Computed values

Task: estimate the GGA-PBE result for 1H-CaAlSi [P-6m2] (+0.5% biaxial strain in the (0001) plane).
Answer: volume per atom 22.5 Å³ per atom

Q: What does PET-OMat-S (machine-learned potential) give for CuSbSe2 [R3m]?
A: The elastic modulus C11 is 22.56 GPa, the elastic modulus C12 is 57.17 GPa, the elastic modulus C13 is 39.35 GPa, the elastic modulus C33 is 71.46 GPa and the elastic modulus C44 is -69.91 GPa.

Q: What does GGA-PBE give for Cu2AlSb [Pmn21]?
A: The a-axis lattice constant is 4.090 Å, the unit-cell parameter b is 6.593 Å, the c-axis lattice parameter is 5.039 Å, the density is 6.741 g cm⁻³, the mean nearest-neighbour distance is 2.559 Å and the shortest Al nearest-neighbour distance is 2.520 Å.

Task: estimate the GGA-PBEsol result for SnZnSe2 [R-3m] (remark: without LO-TO splitting).
Answer: highest-frequency Γ mode without LO–TO splitting 155 cm^-1

As measured, C (Fd-3m) has a Poisson's ratio of 0.07 (diamond, 298 K), a Vickers hardness of 7000 kgf/mm² (diamond), a longitudinal speed of sound of 18.21 km/s (diamond, derived from measured elastic constants), a transverse speed of sound of 12300 m/s (diamond) and a Debye temperature of 1850 K (diamond).
Q: What does GGA-PBE give for cubic diamond (C)?
A: The ν_H is 0.073, the Vickers hardness H_V from an empirical formula is 78.41 GPa, the longitudinal sound velocity v_l (polycrystalline) is 17.94 km s⁻¹, the polycrystalline transverse sound velocity is 12.18 km s⁻¹ and the θ_D^el is 2214 K.

Task: estimate the PBE+SOC result for a 2D sheet of Sb2Te3.
Answer: electron affinity 4.61 eV

Task: estimate the r²SCAN result for Ag4Bi [Ccce] (at 1 GPa).
Answer: electronic density of states near the Fermi level (within about 0.2 eV) 0.299 states/eV per atom

Task: estimate the MACE-MPA-0 (machine-learned potential) result for ordered InTe0.5S0.5 [R-3m].
Answer: volume per atom 27.1 Å³ per atom

As measured, BN (hexagonal (h-BN), P63/mmc) has a smallest direct gap of 6.45 eV (film, doped, 300 K, photocurrent excitation spectroscopy).
Q: What does LDA give for zinc-blende BN?
A: The theoretical direct band gap is 8.723 eV.

Task: estimate the GGA-PBE result for wurtzite InN [P63mc].
Answer: lowest zone-center optical phonon frequency (negative if imaginary) 83.46 cm^-1

Task: estimate the PET-OMat-S (machine-learned potential) result for Mo2CoNi [P4/mmm].
Answer: elastic modulus C11 182.8 GPa, elastic modulus C12 319.7 GPa, elastic modulus C13 139.7 GPa, elastic modulus C33 415.5 GPa and elastic modulus C44 61.66 GPa

Q: What does GGA-PBEsol give for GaBP2 [P-4m2] (at 10 GPa)?
A: The a-axis lattice constant is 3.379 Å, the c-axis lattice parameter is 5.030 Å, the density is 4.121 g cm⁻³, the mean nearest-neighbour distance is 2.049 Å, the shortest Ga nearest-neighbour distance is 2.240 Å and the longest Ga bond length in the first coordination shell is 2.240 Å.

Q: What does PBE+D3(BJ) give for ReSSe [P-6m2]?
A: The electronic density of states near the Fermi level (within about 0.2 eV) is 0.845 states/eV per atom.

Q: What does GGA-PBEsol give for ordered Ba0.5Sr0.5WO4 [I-4] (remark: doubtful)?
A: The m_e* is 1.95 m0.

Task: estimate the GGA-PBE result for LiNbO3-type ZnGeO3 [R3c] (+2% biaxial strain in the (10-10) plane, other dimensions held).
Answer: mean nearest-neighbour distance 1.939 Å and shortest O nearest-neighbour distance 1.911 Å

Q: What does GGA-PBE give for TaWCo6 [P-6m2] (+1% biaxial strain in the (10-10) plane)?
A: The c-axis lattice parameter is 4.166 Å, the density is 12.51 g cm⁻³, the mean nearest-neighbour distance is 2.488 Å, the shortest Ta nearest-neighbour distance is 2.557 Å, the longest Ta bond length in the first coordination shell is 2.602 Å and the relative change in the (10-10) interplanar spacing is -0.724 %.

Q: What does WC give for Hf2Ti5N7 [C2/m] (C2/m order with 43% unlike pairs) (remark: doubtful: it includes the strain energy of another functional's geometry)?
A: The energy per atom referenced to the C2/m-ordered phase with 52% unlike pairs is -5.651 meV per atom.

Task: estimate the rev-vdW-DF2 result for Sn2MgO3 [P4/nmm] (-0.75% biaxial strain in the (001) plane).
Answer: ΔE vs. the undeformed cell 1.387 meV per atom and mean biaxial stress (tension positive) -1.546 GPa

Q: What does BLYP give for ThTiB4 [Cmmm] (on the lattice of ThVB4)?
A: The electronic density of states near the Fermi level (within about 0.4 eV) is 0.336 states/eV per atom.

Q: What does GGA-PBEsol give for IrWO5 [Amm2]?
A: The electronic density of states near the Fermi level (within about 0.2 eV) is 0.236 states/eV per atom.

In experiments on CsCl (Pm-3m), a = 4.11 Å (CsCl type, 298 K) and the density is 3.97 g/cm³ (288 to 298 K).
Task: estimate the GGA-PBE result for α-CsCl [Pm-3m].
Answer: a-axis lattice constant 4.204 Å, density 3.763 g cm⁻³ and mean nearest-neighbour distance 3.641 Å

Q: What does revPBE give for a 2D sheet of ordered SnSe0.5S1.5 (+3% biaxial strain in its plane)?
A: The theoretical direct band gap is 1.411 eV.

Task: estimate the PET-OMat-S+D3(BJ) (machine-learned potential) result for SnGeSiN4 [Pm] (-1% uniaxial strain along [100]).
Answer: volume per atom 12.7 Å³ per atom

Task: estimate the GFN1-xTB (tight binding) result for ordered Sn0.5Ge2.5C [P3m1].
Answer: electronic density of states near the Fermi level (within about 0.2 eV) 0.492 states/eV per atom